First-principles data

[revPBE+D3(BJ)+SOC] Si2CGe in Pmn21, +1.5% biaxial strain in the (001) plane: density of states within about 0.2 eV of the Fermi level = 0.118 states/eV per atom
[PET-OMat-S (machine-learned potential)] NiSi2Zr in P4mm: volume = 15.2 Å³/atom
[rev-vdW-DF2] BiMnPt in P42/mmc: magnetic moment = 1.46 μB/atom
[PBEsol] HfO8Ti2Zr in Pmm2: lattice constant a = 3.455 Å, lattice constant b = 3.494 Å, lattice constant c = 10.29 Å, density = 6.595 g/cm³, mean distance to the nearest neighbour = 1.977 Å
[PBEsol] In7Te10 in R32, +2.4% (11-20) biaxial strain: energy relative to the unstrained cell = 4.417 meV/atom, mean in-plane stress, positive in tension = 0.786 GPa
[PBE] BaGeMn in P4/nmm: computed band gap = 0.00 eV
[r²SCAN] 2H-WSe2 in P63/mmc, +1.5% biaxial strain in the (0001) plane: hole mass (harmonic mean over directions) = 0.767 m_e [experimental value: WSe2 (monolayer, P63/mmc): hole mass 0.45 m_e (monolayer, temperature dependence of Shubnikov-de Haas oscillation amplitude)]
[LDA] Ta4GeC3 in P-43m: density of states within about 0.2 eV of the Fermi level = 0.363 states/eV per atom, elastic constant C11 = 262.9 GPa, elastic constant C12 = 153.1 GPa, elastic constant C44 = -2.85 GPa
[LDA] KLaTiO4 in P4/nmm, at 2.5 GPa: computed band gap = 2.47 eV [experimental value: KLaTiO4 (P4/nmm) at ambient pressure: band gap 4.09 eV (powder)]
[PBE+D3(BJ)-ATM] OYb in Fm-3m: volume = 13.6 Å³/atom [experimental value: volume 14.35 Å³/atom (diffraction)]
[PBE] W2GeSiO8 in Cmm2: density of states within about 0.4 eV of the Fermi level = 0.273 states/eV per atom
[PBE0@PBE] α-AlF3 in R-3c, under 2 GPa pressure: computed band gap = 11.01 eV [experimental value: AlF3 (R-3c) at ambient pressure: band gap 11.0 eV (approximate value)]